Within PBE, elemental selenium (Se) (Pmc2₁) (at 4.5 GPa) is found to have a D(E) averaged from about 0.2 eV below to about 0.2 eV above EF of 0.450 states/eV per atom, an average vF of 12.02 10⁵ m/s and an enthalpy with the C2/m phase taken as zero of 3.55 meV/atom.

Within PBE+D3(BJ), ordered W₀.₂₅Mo₀.₇₅S₂ (Imm2) (-0.75% uniaxial strain along [100]) is found to have a distance from sulfur to the furthest atom in its first coordination sphere of 2.408 Å and an average Poisson strain of 0.133 %.

GeSi₂N₄ (Cc) was studied in PBEsol, where its mean atomic volume equals 10 Å³ per atom.

Within PBEsol, InNa₅Se₂S₂ (P2₁) (-0.5% uniaxial strain along [001]) is found to have a cell length a of 6.822 Å, a b-axis length of 9.125 Å, a unit-cell parameter c of 7.858 Å, a calculated density of 3.068 g/cm3, an average nearest-neighbour interatomic distance of 2.659 Å and a shortest Na–neighbor distance in the first coordination shell of 2.708 Å.

the ruthenium cobalt nickel silicide RuCo₂NiSi₈ (R3m) (-3% uniaxial strain along [0001]) was studied in MACE-MPA-0 (machine-learned potential), where its mean atomic volume equals 14 Å³ per atom.

Within PBE, NiAs-type manganese(II) telluride (-1% uniaxial strain along [1-100]) is found to have an average vF of 2.945 10⁵ m/s, a largest atomic spin magnetic moment of 3.850 μB, an E_strain of 0.505 meV/atom and a uniaxial stress (tension positive) of -0.571 GPa. When unstrained MnTe (NiAs type, P63/mmc) is measured, the ordered moment is 5 μB (for Mn).

ReO3-type tungstic oxide was studied in PBE, where its mean atomic volume equals 14 Å³ per atom. When WO3 (P21/c) is measured, the volume is 13.24 Å³/atom (diffraction).

Within PBEsol, the copper bismuth sulfide CuBiS₂ (P4/mmm) is found to have a D(E) averaged from about 0.2 eV below to about 0.2 eV above EF of 0.335 states/eV per atom and an average vF of 3.254 10⁵ m/s.

Within LDA, ordered W₀.₅Mo₀.₅N (P3m1) is found to have an enthalpy of formation of -1.0 eV per atom.

Within PBEsol, bct Sn (I4/mmm) is found to have an elastic stiffness constant C13 of 52.02 GPa, an elastic stiffness constant C33 of 81.45 GPa, an elastic stiffness constant C44 of 13.25 GPa, a polycrystalline Poisson's ratio ν (Hill average) of 0.386, an isotropic aggregate VP of 3.129 km/s and a polycrystalline shear wave velocity of 1.349 km/s. In experiments on Sn (I41/amd), the Poisson's ratio is 0.33 (293 K, annealed), the longitudinal speed of sound is 3220 m/s, or 3.22 km/s (from measured elastic properties) and the transverse speed of sound is 1.67 km/s (298 K).

hafnium orthosilicate (HfSiO₄) (P2) (-0.75% uniaxial strain along [010]) was studied in r²SCAN, where its calculated direct band gap equals 5.230 eV.

intermetallic Pt₃Zn₅ (Pmm2) (-0.75% biaxial strain in the (001) plane) was studied in PBE, where its D(E) averaged from about 0.2 eV below to about 0.2 eV above EF equals 0.325 states/eV per atom, its E_strain equals 1.189 meV/atom and its direction-averaged in-plane stress σip (positive for tension) equals -1.527 GPa.